In the lab, TlBiSSe (trigonal layered, hexagonal setting, S/Se disordered, R-3m) shows a band gap of 0.03 eV (2 K, infrared magneto-transmission).
Q: What does DFT-PBE give for TlBiSSe (P4/mmm)?
A: The computed E_gap is 0.00 eV.

Q: What does DFT-PBEsol give for MgCdCu4Si2Se8 (Pm) ((001) biaxial strain, ε_∥ = +2%, ε_⊥ = 0)?
A: The mean nearest-neighbour (NN) spacing is 2.386 Å, the shortest Cd–neighbor distance in the first coordination shell is 2.650 Å and the largest Cd–ligand distance in the first coordination shell is 2.707 Å.

Experiment gives FeF2 (P42/mnm) an ordered moment of 4.05 μB (rutile, powder, for Fe, neutron diffraction).
Task: estimate the DFT-PBE result for rutile FeF2.
Answer: largest single-site spin moment (m_max) 3.603 μB

Q: What does DFT (r2SCAN) give for a 2D form of indium gallium sulfide (InGaS2) (remark: without LO-TO splitting)?
A: The ω_max(Γ) is 328 1/cm.

Q: What does DFT (r2SCAN) give for strontium copper chromium oxide (Sr4CuCrO6) (Cmcm)?
A: The computed lowest unoccupied minus highest occupied band energy on the Brillouin-zone sampling grid (can exceed the band gap, 0 if smaller than 0.1 eV) is 0.62 eV.

Q: What does MACE-MPA-0+D3(BJ) (machine-learned potential) give for NaHTeO4 (P2_1/c) (remark: without LO-TO splitting)?
A: The ω_max(Γ) is 2595 1/cm.

As measured, SbI3 (R-3) at ambient pressure has an electronic permittivity of 4.4 (along c) and a refractive index of 2.78 (at 589 nm, 298 K).
Q: What does PBE+D3(BJ) give for trigonal SbI3 (2 GPa)?
A: The lowest zone-center optical phonon frequency (negative if imaginary) is 41.45 1/cm, the relative permittivity ε_r (electronic contribution, averaged over directions) is 9.378 and the long-wavelength refractive index n_∞ averaged over polarisation directions is 3.062.

Task: estimate the DFT (r2SCAN) result for Ag2CO3 (C2/m) (2.5 GPa).
Answer: largest O–ligand distance in the first coordination shell 1.294 Å and (V − V_0)/V_0 -4.799 %

Q: What does DFT-PBE give for lutetium gallium aluminum oxide (LuGa2AlO6) (Cm) (biaxial ε_∥ = +1.5%, (001) plane)?
A: The cell length a is 12.91 Å, the b-axis length is 3.205 Å, the unit-cell parameter c is 5.918 Å, the theoretical density is 6.088 g cm⁻³, the mean nearest-neighbour (NN) spacing is 1.877 Å and the shortest O–neighbor distance in the first coordination shell is 1.763 Å.

Q: What does DFT-PBE give for a sheet of Cd2SSe (remark: doubtful)?
A: The valence band maximum below the vacuum level is 5.09 eV.

Task: estimate the PBE0@PBE result for hafnium tin oxide (HfSnO4) (Cmmm) (2.5 GPa).
Answer: computed E_gap 5.02 eV

Task: estimate the RPBE result for Cu2ZnSiO4 (P-3m1) (remark: doubtful: the run may have ended in a false, metastable or unconverged electronic or spin state).
Answer: magnetic moment 0.00 Bohr magnetons per atom

Q: What does PET-OMat-S (machine-learned potential) give for Fe2CoPtNi4 intermetallic (Pmmm) (under +0.75% shear between [100] and [010])?
A: The E(ε) − E(0) is 0.265 meV per atom and the shearing stress is 0.967 GPa.

Q: What does DFT-PBE give for MnCoPd2 (Pmmm) (+2.4% biaxial strain in the (100) plane, other dimensions held)?
A: The mean nearest-neighbour (NN) spacing is 2.730 Å, the shortest Mn–neighbor distance in the first coordination shell is 2.760 Å and the largest Mn–ligand distance in the first coordination shell is 2.798 Å.

Task: estimate the SCAN result for HgGeSe2 (Pmn2_1) (biaxial ε_∥ = +1.2%, (001) plane) (remark: doubtful: it relaxed to a cell whose proportions differ from the given one's by over 8%).
Answer: cell volume per atom 25.6 A^3/atom

Task: estimate the DFT-PBEsol result for AuZn3 intermetallic (R-3m).
Answer: density of states N(E) averaged over approximately E_F ± 0.2 eV 0.275 states/eV per atom

Q: What does PW91 give for a sheet of BAs?
A: The computed E_g^dir is 0.764 eV.

Q: What does PBE+D3 give for Au2CuIn3Sn6 (P3m1) (+1.6% biaxial strain in the (0001) plane)?
A: The density of states N(E) averaged over approximately E_F ± 0.4 eV is 0.450 states/eV per atom.

Q: What does PBE0 give for ZrHfO4 (P-4m2) (on the lattice of ZrTiO4)?
A: The computed E_gap is 6.85 eV.

Q: What does DFT-PBE give for SnGe5N8 (F-43m) (uniaxial [001] strain of -0.8%)?
A: The electron band mass is 0.15 m₀.

Task: estimate the HSE06@PBE result for zirconium tungsten oxide (ZrWO5) (Pm) ((100) biaxial strain, ε_∥ = -4.5%, ε_⊥ = 0).
Answer: computed E_gap 3.80 eV

Experimentally, unstrained ZnP4 (P41212) has a = 5.015, c = 14.54 Å.
Q: What does DFT-PBEsol give for zinc phosphide (ZnP4) (P4_12_12) (uniaxial [100] strain of +1.2%)?
A: The unit-cell parameter c is 14.36 Å, the theoretical density is 3.525 g cm⁻³, the mean nearest-neighbour (NN) spacing is 2.246 Å, the shortest Zn–neighbor distance in the first coordination shell is 2.499 Å, the largest Zn–ligand distance in the first coordination shell is 2.740 Å and the mean strain normal to the load axis is -0.333 %.

Task: estimate the LAK result for vanadium gallium silicide (V6GaSi) (Pm-3).
Answer: density of states N(E) averaged over approximately E_F ± 0.2 eV 1.593 states/eV per atom

Task: estimate the MACE-MPA-0 (machine-learned potential) result for La4P2Te3 (P-6m2).
Answer: lowest zone-center optical phonon frequency (negative if imaginary) -110.3 1/cm